Ni$_2$CaSi (Pnma, #62) by DFT-r2SCAN => heat of formation -0.47 eV per atom
Pd$_3$Cs$_2$S$_4$ (Fmmm, #69) by r2SCAN+rVV10 => crystallographic density D$_x$ 5.08 g/cm3, energy above the convex hull of competing phases -81 meV atom⁻¹, atomization energy per atom 3.92 eV per atom [expt.: Pd3Cs2S4 (C2/m): density 5.07 g/cm³ (X-ray)]
BeMgS$_2$ (I$\bar{4}$2d, #122) by DFT-r2SCAN => crystallographic density D$_x$ 2.23 g/cm3, energy above the convex hull of competing phases 63 meV atom⁻¹, atomization energy per atom 4.24 eV per atom
SbAsI$_4$Br$_2$ (P1, #1) by DFT-HSE06 => calculated smallest direct gap 2.87 eV
KAg2PS4 (I-42m), gap: HSE06, wavelength: 1064, thickness: 500 by DFT-r2SCAN => calculated Kane parameter E$_p$ for the transition across the lowest direct bandgap 0.00 eV
InNaO$_2$ (R$\bar{3}$m, #166) by DFT-r2SCAN => electron density-of-states effective mass 0.304 mₑ, electron effective mass in the lightest direction 0.286 mₑ, maximum directional electron effective mass 0.36 mₑ, energy separation to the next conduction band at the CBM 3.98 eV, valence-band DOS effective mass 11.237 mₑ, lowest hole effective mass in any crystal direction 2.096 mₑ
TlLi$_3$Cl$_6$ (C2/m, #12) by r2SCAN+rVV10 => heat of formation -1.64 eV per atom
CoKO$_2$ (P4/nmm, #129) by r2SCAN+U => cell volume per atom 14.3 Å^3/atom [expt.: volume 14.36 Å³/atom (diffraction)]